Computed values

fcc Ca [Fm-3m]
functional: PET-OMat-S (machine-learned potential)
average volume per atom: 42.1 Å^3/atom
measured: volume 43.34 Å³/atom (diffraction)